We ran PBEsol on Ba<sub>2</sub>Os<sub>3</sub>O<sub>8</sub> (C2/m, no. 12) and found that its electronic density of states near the Fermi level (within about 0.4 eV) is 0.598 states/eV per atom. When Ti3Cu (Pm-3m) is calculated with BLYP (remark: without LO-TO splitting), the highest-frequency Γ mode without LO–TO splitting is 233 cm⁻¹. We ran PET-OMAD-S (machine-learned potential) on SnGe<sub>12</sub>Si (R3m, no. 160) and found that its second-order elastic constant C<sub>44</sub> is 31.01 GPa, its Poisson's ratio (Hill) is 0.256, its Vickers hardness (empirical model) is 5.414 GPa, its v<sub>L</sub> (polycrystal) is 4.593 km/s, its polycrystalline transverse sound velocity is 2.632 km/s and its Debye temperature Θ<sub>D</sub> from the average sound velocity is 304.6 K. We ran r2SCAN on Be4CdSe2Te3 (R3m) and found that its ΔH<sub>f</sub> is -0.58 eV/atom. When In<sub>3</sub>GaAs<sub>4</sub> (I4/mmm, no. 139) is calculated with PBEsol, the electronic density of states near the Fermi level (within about 0.2 eV) is 0.544 states/eV per atom. When Sr<sub>3</sub>Sc<sub>2</sub>O<sub>7</sub> (I4/mmm, no. 139) (+0.75% biaxial strain in the (001) plane) is calculated with r2SCAN, the average volume per atom is 14.7 Å³/atom. When GaNBr (C2/m, no. 12) is calculated with r²SCAN+rVV10, the CBM effective mass is 0.49 mₑ. When W<sub>2</sub>MoCo<sub>2</sub>Ni<sub>7</sub> (C2/m, no. 12) (-1.5% biaxial strain in the (010) plane) is calculated with HSE12s, the electronic density of states near the Fermi level (within about 0.4 eV) is 0.635 states/eV per atom. When MgSc2Rh (P4/mmm) is calculated with vdW-DF3-opt2, the ΔH<sub>f</sub> is -0.53 eV/atom. We ran LDA on C40H60N2O6 (P-1) and found that its computed band gap is 1.22 eV. Experimentally, C40H60N2O6 (P-1) has an optical gap of 1.91 eV (film, optical absorption). We ran r²SCAN+D3(BJ) on H3PO4 (Cm) (remark: doubtful) and found that its harmonic mean of the directional hole effective masses is 2.829 mₑ. When SrZnGe2O6 (R-3) is calculated with SOGGA, the CBM effective mass is 0.36 mₑ.